Calculated properties

Ge$_4$NbTa$_2$Ti$_3$ (Amm2), biaxial ε$_∥$ = +2%, (001) plane by r2SCAN => volume 16.6 Å³/atom
AsGa$_4$PSb$_2$ (Amm2), under 0.5 GPa pressure by SevenNet-0 (machine-learned potential) => volume 25.5 Å³/atom
La3Zn2Ga4 (C2/m) by SevenNet-0 (machine-learned potential) => volume 24.0 Å³/atom
AlNi$_4$Ru$_3$ (Pmmm) by r2SCAN => volume 12.0 Å³/atom
SeTe$_5$Y$_4$ (C2/m), biaxial ε$_∥$ = +1.2%, (010) plane by r2SCAN => volume 34.8 Å³/atom
CuAuBiSn2 (P3m1) by AM05 => volume 23.1 Å³/atom
BiCu$_6$In$_2$Sb (P$\bar{6}$m2) by LDA => volume 16.9 Å³/atom
YO3 (Cmcm) by MACE-MPA-0 (machine-learned potential) => volume 11.9 Å³/atom
CuTiW$_2$ (P4mm) by LAK (remark: doubtful: the pseudopotential, basis or grid may have caused an error) => volume 15.4 Å³/atom
Co$_2$In$_2$LaY$_3$ (Cm), biaxial ε$_∥$ = -1%, (001) plane by r2SCAN => volume 24.3 Å³/atom
CuBC4N4 (P-43m), +2% biaxial strain in the (110) plane by PET-OMat-S (machine-learned potential) => volume 16.2 Å³/atom
GdZn$_5$ (P6/mmm) by PBEsol => volume 16.5 Å³/atom [measured: volume = 17.63 Å³/atom (diffraction)]
BiS$_2$Sb$_3$Se$_2$Te$_2$ (Pm) by rev-vdW-DF2 => volume 29.1 Å³/atom
Hf$_4$N$_4$O$_6$TiZr (Cm), under 2 GPa pressure by r2SCAN => volume 13.4 Å³/atom
CaO$_6$PdSe$_2$ (C2/c) by r2SCAN => volume 14.7 Å³/atom
Pt$_3$ReSi$_4$Y$_2$ (P$\bar{4}$m2) by SevenNet-0 (machine-learned potential) => volume 17.3 Å³/atom
Ni$_4$PdPt$_3$ (Pmm2) by PBEsol => volume 12.9 Å³/atom
Gd2S3-type scandium oxide (Pnma) by rigid-ion Morse (force field) => volume 11.2 Å³/atom [measured: Sc2O3 (Ia-3): volume = 11.89 Å³/atom (296 K, diffraction)]
MnFe3Co (I4mm) by r2SCAN (remark: doubtful: the run may have ended in a false, metastable or unconverged electronic or spin state) => volume 11.4 Å³/atom
Hg$_4$STe$_3$ (P$\bar{4}$3m), biaxial ε$_∥$ = +0.75%, (001) plane by Stillinger-Weber (force field) => volume 31.5 Å³/atom
Ca3GeO5 (P-43m) by MACE-MPA-0 (machine-learned potential) => volume 14.8 Å³/atom
SeV$_3$ (I$\bar{4}$2m), ε_[001] = +1.5%, uniaxial by PET-MAD-S 1.6 (machine-learned potential) => volume 13.6 Å³/atom
La$_2$Ni$_2$O$_7$ (Fd$\bar{3}$m) by HSE06 => volume 11.9 Å³/atom
C$_6$H$_4$F$_8$N$_2$O$_6$ (P$\bar{1}$), under 1 GPa pressure by rVV10 => volume 9.9 Å³/atom [measured: C6H4F8N2O6 (P-1) at ambient pressure: volume = 11.69 Å³/atom (293 K, diffraction)]
Hg$_4$MgS$_6$Zn (Cm) by PET-OMat-S+D3(BJ) (machine-learned potential) => volume 24.1 Å³/atom
Ca$_2$Cl$_6$Pb (P$\bar{3}$1m), biaxial ε$_∥$ = +0.75%, (0001) plane by rev-vdW-DF2 => volume 29.1 Å³/atom
Mn4CoAl5 (P4/mmm), +0.5% biaxial strain in the (001) plane by PBEsol => volume 12.5 Å³/atom
Sn4O5 (C2/m) by PBEsol => volume 15.7 Å³/atom
BiGeRb (P6$_3$mc) by PBEsol => volume 35.3 Å³/atom
CaGeO$_7$SiTi (P1) by HSE06 => volume 11.9 Å³/atom
A15 niobium-tin, biaxial ε$_∥$ = -1%, (110) plane by PBEsol => volume 18.1 Å³/atom [measured: unstrained Nb3Sn (Pm-3n): volume = 18.42 Å³/atom (diffraction)]
Ni$_3$Pb$_4$Pt$_2$ (P3m1), under 3 GPa pressure by r2SCAN => volume 18.5 Å³/atom